Calculated properties

Crystal	Space group	System	Theory	Remark	Result	experimental value
Sb2SSeTe	-	Se(Sb)^{×} defect (next to 3 S and 3 Se) in a sheet, supercell size: 35 atoms	DFT-PBEsol	doubtful: the moment doesn't fit the electron count, so bands are partly filled on this k-mesh	net spin moment of the cell 0.836 μB; largest spin moment on one atom 0.137 μB	-
WGeSi	I4mm	(110) surface, 11.5 Å film	DFT-PBEsol	-	surface energy 2.25 J/m²	-
L12 Cu3Fe	Pm-3m	-	DFT-PBEsol	not the ground state; doubtful	density of states within about 0.4 eV of the Fermi level 1.177 states/eV per atom; spin polarisation near the Fermi level -78.84 %; energy of mixing from Cu and Fe in the Fm-3m structure 219.1 meV/atom	-
SnGeSe2	P21/m	2D slab, 1-layer	rev-vdW-DF2	-	electron affinity 4.13 eV	-
SnSi2(100)	Imma	hydrogen-terminated film, 4.0 Å thick	DFT (r2SCAN)	-	surface energy relative to the bulk and H2 molecules 0.183 J/m²	-
B2 nickel monoaluminide(110)	Pm-3m	film thickness 8.2 Å	optB88-vdW	-	density of states within about 0.2 eV of the Fermi level 0.503 states/eV per atom	-
Heusler Co2FeSi(110)	-	film thickness 5.9 Å	DFT-PBEsol	-	density of states within about 0.2 eV of the Fermi level 0.761 states/eV per atom; spin polarisation near the Fermi level -23.44 %; largest spin moment on one atom 2.851 μB	-
magnesium boron nitride	P63/mmc	Si(B) defect, site fraction 1/8	DFT-PBE	-	net spin moment of the cell 1 μB; largest spin moment on one atom 0.113 μB	-
Nb3ZrB8	P6/mmm	B(i)^{×} defect, 24-atom cell, μi = μi(pure element)	MS2	doubtful: it includes the strain energy of another functional's geometry	formation energy 6.52 eV	-
sulvanite-type copper tantalum sulfide	P-43m	-	DFT-PBEsol	-	highest zone-centre vibration of the computed cell 414.9 cm⁻¹	-
dinickel germanide(10-10)	P63/mmc	film thickness 6.9 Å	PET-OMat-S (machine-learned potential)	-	surface energy 1.59 J/m²	-
WNbS2Te2	P-6m2	V(W)^{×} defect, supercell size: 24 atoms	PBE+D3(BJ)	-	density of states within about 0.4 eV of the Fermi level 0.585 states/eV per atom	-
TaWSe3Te	P3m1	neutral H interstitial, 24-atom cell	optB88-vdW	-	density of states within about 0.4 eV of the Fermi level 0.328 states/eV per atom	-
In3AlN4	P-43m	Al(In)^{×} defect, supercell size: 32 atoms	r²SCAN+rVV10	-	computed widest gap near the Fermi level 0.902 eV; computed gap between filled and empty levels 0.902 eV	-
BaPtSb	P-6m2	(11-20) surface, 11.3 Å film	DFT-PBE	doubtful: it includes the strain energy of another functional's geometry	surface energy 0.63 J/m²	-
wurtzite cadmium telluride	-	-	DFT-PBE	-	volume 36.4 Å³ per atom	CdTe (F-43m): volume = 34.01 Å³/atom (diffraction)
Se5S	C2	-	MACE-MPA-0+D3(BJ) (machine-learned potential)	doubtful: it relaxed to a cell whose proportions differ from the given one's by over 8%	formation energy 0.00 eV per atom	-
NbTaTiC3	I4mm	-	DFT-PBEsol	-	lattice constant a 3.115 Å; lattice constant c 13.19 Å; density 9.283 g/cm³; mean distance to the nearest neighbour 2.163 Å; shortest distance between two atoms 2.155 Å	-
Bi2Se2Te	-	sheet	revPBE+D3(BJ)	-	ionization energy 5.88 eV	-
Ni3CoO4	Cmmm	Ga(Co) defect, site fraction 1/4	DFT-PBE	-	lattice constant a 6.016 Å; lattice constant b 8.511 Å; lattice constant c 2.985 Å; mean distance from the doped site to its 6 nearest neighbours 2.026 Å; change in volume per atom 0.608 %	-
clinopyroxene magnesium metagermanate(001)	-	film thickness 5.1 Å	DFT-PBEsol	-	electron affinity 3.60 eV	-
CoRu(11-20)	R-3m	film thickness 5.2 Å	DFT-PBEsol	not the ground state; doubtful	magnetic moment 0.73 μB per atom	-
AlGa2PAs2(010)	Imm2	film thickness 11.9 Å	DFT (r2SCAN)	-	electron affinity 4.20 eV	-
TiW2Ta2C5(110)	I4/mmm	film thickness 4.4 Å	DFT-PBEsol	-	mean distance to the nearest neighbour 2.106 Å; distance between the film's outermost nuclei 2.237 Å; shortest distance between two atoms 2.068 Å	-